Cd2OS (space group P3m1), biaxially strained by +3.6% in the (0001) plane, cell otherwise fixed / MS2 / calculated band gap E_g 0.00 eV
Hf3ZrO8 (space group P1), +0.75% [010]/[001] shear strain / PBEsol / calculated band gap E_g 3.81 eV
HfZr3Se8 (space group P-3m1) / PBE+D3(BJ) (remark: doubtful: the gap is so narrow that the bands may be crossed or inverted) / calculated band gap E_g 0.06 eV
TiC (space group P6_3mc) / MS2 / calculated band gap E_g 0.00 eV
KSnS2 (space group R-3m), uniaxially strained by +3% along [0001] / PBE / calculated band gap E_g 0.00 eV
Ti5NiBSi2 (space group Amm2), +1% (001) biaxial strain / PBEsol / calculated band gap E_g 0.00 eV
zinc-blende GeC / HSE06+D3(BJ)-ATM / calculated band gap E_g 2.39 eV
SnGeSe2 (space group R-3m) / PBE+D2 / calculated band gap E_g 0.00 eV
PbCoSO (space group Cmcm) / RPBE / calculated band gap E_g 0.00 eV
6H-ZnS / HSE06@PBE / calculated band gap E_g 3.19 eV [measured: band gap 3.84 eV (6H)]
Co2P (space group Pnma) / WC / calculated band gap E_g 0.00 eV
Cs2CuScCl6 (space group P-3m1), fixed Cs2CuAlCl6 cell / LDA / calculated band gap E_g 1.75 eV
Pb3ZrTi2O9 (space group P4/mmm) / PBEsol / calculated band gap E_g 1.59 eV
GeSnO4 (space group Cmmm) / HSE06 / calculated band gap E_g 2.78 eV
2H delafossite CuGaO2 / HSE06+D3(BJ) / calculated band gap E_g 2.22 eV [measured: CuGaO2 (phase not stated): optical gap 3.6 eV (direct absorption edge, at F and L points)]
TaNb3N4 (space group R-3m), under 5 GPa / r²SCAN / calculated band gap E_g 0.00 eV
galena (PbS), under 6 GPa / PBE+SOC (remark: doubtful: the gap is so narrow that the bands may be crossed or inverted) / calculated band gap E_g 0.11 eV [measured: PbS (Fm-3m) at ambient pressure: band gap 0.41 eV (bulk)]
ZrHfO4 (space group P-4m2) / PBEsol / calculated band gap E_g 4.22 eV
MoGeSi (space group I4mm) / LDA / calculated band gap E_g 0.00 eV
rock-salt LaN (space group Fm-3m), +3% [110]/[001] shear strain / HSEsol / calculated band gap E_g 0.71 eV
BiFe2SbO6 (space group Cm), +2% (100) biaxial strain / PW91 (remark: doubtful: the gap is so narrow that the bands may be crossed or inverted) / calculated band gap E_g 0.04 eV
SnSi4 (space group Cm), -0.5% biaxial strain in the (010) plane / HSE06@PBE (remark: doubtful: the k-points may have missed a band edge, or a crossing of bands) / calculated band gap E_g 0.80 eV
Cd4S2SeTe (space group Cm) / HSE06@PBE / calculated band gap E_g 1.22 eV
MgHgCl4, sheet / HSE06 / calculated band gap E_g 3.71 eV
AlGaZnO4 (space group R3m), uniaxially strained by +3% along [11-20] / PBE+D3(BJ) / calculated band gap E_g 1.66 eV
argutite (GeO2), +2% (100) biaxial strain / GW (G₀W₀@PBE) / calculated band gap E_g 2.57 eV [measured: unstrained GeO2 (rutile, P42/mnm): band gap 4.68 eV (10 K, optical absorption)]
YSc2Al2N5 (space group I4mm) / LDA / calculated band gap E_g 0.25 eV
CrO3 (space group Ama2), -1.2% biaxial strain in the (001) plane / vdW-DF2 / calculated band gap E_g 1.89 eV [measured: unstrained CrO3 (Ama2): optical gap 2.0 eV (crystalline)]
CdSnSTe (space group R3m) / LDA (remark: doubtful: the gap is so narrow that the bands may be crossed or inverted) / calculated band gap E_g 0.13 eV
InGa3O6 (space group Cm), -0.8% (100) biaxial strain / LDA / calculated band gap E_g 1.64 eV [measured: (In0.25Ga0.75)2O3 (alloy): band gap 4.55 eV (PLD film)]
Hf4Nb2CN5 (space group P-3m1) / LDA / calculated band gap E_g 0.00 eV
Cd4S3Se (space group Cm), under 4 GPa / HSE06@PBE / calculated band gap E_g 1.89 eV